AlB2-type tantalum diboride by rVV10 → elastic stiffness coefficient c33 423 GPa, elastic stiffness coefficient c44 206 GPa, elastic stiffness coefficient c66 223 GPa
BGO (bismuth orthogermanate) by PBE → unit-cell edge length a 10.702 angstrom [lab value: a = 10.52 Å]
EuTiO3 (Pm-3m) by rVV10 → ΔEf -3.4 eV/atom
iron(III) oxychloride (Pmmn), using the Hubbard-U-corrected r2SCAN-rVV10 structure by HSE06 → calculated energy gap 2.9 eV [lab value: band gap 1.9 eV]
orthorhombic cesium sulphate by PBEsol → unit-cell edge length a 8.241 angstrom, b 6.202 angstrom, c lattice constant 10.878 angstrom [lab value: a = 6.26 Å (oP28, on the paper's own axes)]
B₅BaKO₉ (P2₁/c) by HSE06+D3 → calculated energy gap 6.9 eV
C₃Fe₇ (Pnma) by BEEF-vdW → spin magnetic moment of Fe 2.04 μ_B
cassiterite (tin(IV) oxide) by PBE0 → atomic volume 12 Å^3/atom [lab value: volume 11.97 Å³/atom (diffraction)]